{"formula": "theta-Al2Cu", "sg": "I4/mcm", "case": "Cd substituting for Cu, 25% Cd", "xc": "r²SCAN+D3(BJ)", "density of states within about 0.4 eV of the Fermi level [states/eV per atom]": 0.290}
{"formula": "Hf6ZnSn2", "case": "(10-10) surface slab, slab thickness of about 13 Å, indexed in the ordered cell, Sn atoms nearest the surface replaced with Pb", "xc": "DFT (PBEsol)", "work function [eV]": 4.08}
{"formula": "BaHfN2", "sg": "#129", "case": "P_N (6-fold site), substituted fraction x = 1/16", "measured": "undoped BaHfN2 (P4/nmm): band gap = 2.17 eV (polycrystal, optical absorption edge)", "xc": "r²SCAN50", "theoretical widest gap near the Fermi level [eV]": 4.555, "theoretical gap between filled and empty levels [eV]": 4.555}
{"formula": "YMn2B2 (100) surface", "sg": "#139", "case": "3.4-Å-thick slab", "xc": "DFT (PBEsol)", "work function [eV]": 3.15}
{"formula": "CaLaPd2As2", "sg": "#164", "case": "neutral V_As, 24-atom cell, μ_i = μ_i(pure element)", "xc": "optB88-vdW", "remark": "doubtful: it includes the strain energy of another functional's geometry", "formation energy [eV]": 2.57}
{"formula": "Mn3B2O6", "sg": "#58", "xc": "DFT (PBEsol)", "remark": "not the ground state", "largest spin moment on one atom [μB]": 4.307}
{"formula": "Ba2PbSrO4", "sg": "#65", "xc": "DFT (PBEsol)", "remark": "doubtful: the cell and its end members may not have kept one structure", "energy of mixing from Ba3SrO4 and Pb3SrO4 in the Cmmm structure [meV/atom]": -7.752}
{"formula": "AgMnSnSe4", "sg": "#74", "case": "Pb_Ag, substituted fraction x = 1/4", "xc": "PBEsol+DMFT", "largest lasting moment of a d shell in the paramagnet [μB]": 3.609, "largest instantaneous moment of a d shell [μB]": 3.784}
{"formula": "MgScSe2", "sg": "R3m", "case": "P substituting for Se (site 1 of 2), 1 in 14", "xc": "DFT (PBEsol)", "density of states within about 0.4 eV of the Fermi level [states/eV per atom]": 0.501}
{"formula": "AgInSn", "sg": "#10", "case": "neutral V_Sn, supercell of 24 atoms", "xc": "r2SCAN meta-GGA", "mean outward shift of the defect site's first shell of neighbours [Å]": -0.056, "largest shift of a host atom [Å]": 0.147}
{"formula": "Y2PdAuAl4", "sg": "#38", "case": "neutral V_Y (next to 10 Al, 2 Au, 3 Pd and 2 Y), supercell of 32 atoms", "xc": "HSE06 hybrid DFT", "density of states within about 0.4 eV of the Fermi level [states/eV per atom]": 0.311}
{"formula": "MgZnTe2 (010) surface", "sg": "#33", "case": "8.9-Å-thick slab", "xc": "r²SCAN+D3(BJ)+SOC", "theoretical smallest direct gap [eV]": 2.705}
{"formula": "InGa3P3As", "sg": "#8", "case": "S_P (site 2 of 4), substituted fraction x = 1/12", "xc": "r²SCAN+SOC", "remark": "doubtful: it includes the strain energy of another functional's geometry", "substitution energy [eV]": 0.63}
{"formula": "Tl2PbHfSe4", "sg": "C2/c", "case": "neutral Pb vacancy, 32-atom cell, from the pure elements", "xc": "r²SCAN+SOC", "remark": "doubtful: it includes the strain energy of another functional's geometry", "formation energy [eV]": 2.33}
{"formula": "Cs2SiS3", "sg": "#12", "case": "neutral V_Si, supercell of 36 atoms", "xc": "PBEsol+D3(BJ)", "net spin moment of the cell [μB]": 2, "largest spin moment on one atom [μB]": 0.775}
{"formula": "TlFeS2 (100) surface", "sg": "#12", "case": "5.0-Å-thick slab", "xc": "MACE-MPA-0 (machine-learned potential)", "surface energy [J/m2]": 0.10}
{"formula": "K2NaCrF6 (110) surface", "sg": "#225", "case": "11.7-Å-thick slab", "xc": "HISS", "theoretical band gap [eV]": 6.51}
{"formula": "Sc4Ir3Ag", "sg": "R-3m", "xc": "r²SCAN+SOC", "remark": "doubtful: it includes the strain energy of another functional's geometry", "formation energy [eV/atom]": -0.92}
{"formula": "Ba2UNiO6", "sg": "#225", "xc": "PBEsol+SOC", "remark": "doubtful", "magnetic moment [μB/atom]": 0.00}
{"formula": "silver nickelate", "case": "(001) surface slab, slab thickness of about 7 Å, indexed in the ordered cell, Ag atoms nearest the surface replaced with Au", "xc": "DFT (PBEsol)", "density of states within about 0.2 eV of the Fermi level [states/eV per atom]": 0.314, "spin polarisation near the Fermi level [%]": 20.27, "largest spin moment on one atom [μB]": 0.707}
{"formula": "In2Ga6P7As", "sg": "#8", "case": "neutral V_Ga (site 2 of 4), 32-atom cell, μ_i = μ_i(pure element)", "xc": "PET-OMAD-S (machine-learned potential)", "formation energy [eV]": 3.64}
{"formula": "Zr2CrTiMn2", "sg": "Cmcm", "xc": "HSE06 hybrid DFT", "density of states within about 0.4 eV of the Fermi level [states/eV per atom]": 0.548}
{"formula": "BaGeAs2", "sg": "I-42d", "xc": "DFT (PBEsol)", "volume [Å³/atom]": 27.7}
{"formula": "LaZn3Ge", "sg": "#42", "xc": "DFT (PBEsol)", "bulk modulus [GPa]": 84}
{"formula": "Ti2InN MAX phase (11-20) surface", "case": "4.6-Å-thick slab", "xc": "PET-OMat-S (machine-learned potential)", "surface energy [J/m2]": 1.75}
{"formula": "SnGe2Si2", "sg": "#44", "case": "neutral Ge_Sn (site 2 of 2), supercell of 30 atoms", "xc": "DFT (PBEsol)", "density of states within about 0.4 eV of the Fermi level [states/eV per atom]": 0.058}
{"formula": "Mo2CrWMn2Al2", "sg": "#115", "xc": "mBEEF", "remark": "doubtful", "density of states within about 0.4 eV of the Fermi level [states/eV per atom]": 0.762, "spin polarisation near the Fermi level [%]": -3.39, "largest spin moment on one atom [μB]": 3.326}
{"formula": "Ag2ClBr (110) surface", "sg": "#122", "case": "10.6-Å-thick slab", "xc": "TASK", "electron affinity [eV]": 3.81}
{"formula": "TaIr3", "sg": "R-3m", "xc": "HSE12s", "density of states within about 0.4 eV of the Fermi level [states/eV per atom]": 0.286}
{"formula": "ZnSnSb2", "sg": "I-42d", "case": "Al substituting for Sn, 1 in 8", "measured": "undoped ZnSnSb2 (I-42d): band gap = 0.4 eV", "xc": "r2SCAN meta-GGA", "theoretical widest gap near the Fermi level [eV]": 0.288, "theoretical gap between filled and empty levels [eV]": 0.000}
{"formula": "Y3ScRu6Ni2", "sg": "#160", "xc": "MACE-MPA-0 (machine-learned potential)", "formation energy [eV/atom]": -0.35}
{"formula": "Ba3NiO4", "sg": "#167", "case": "H_O (next to 1 Ni), substituted fraction x = 1/16", "xc": "HSE06 hybrid DFT", "theoretical widest gap near the Fermi level [eV]": 2.732, "theoretical gap between filled and empty levels [eV]": 2.732, "net spin moment of the cell [μB]": 7, "largest spin moment on one atom [μB]": 1.529}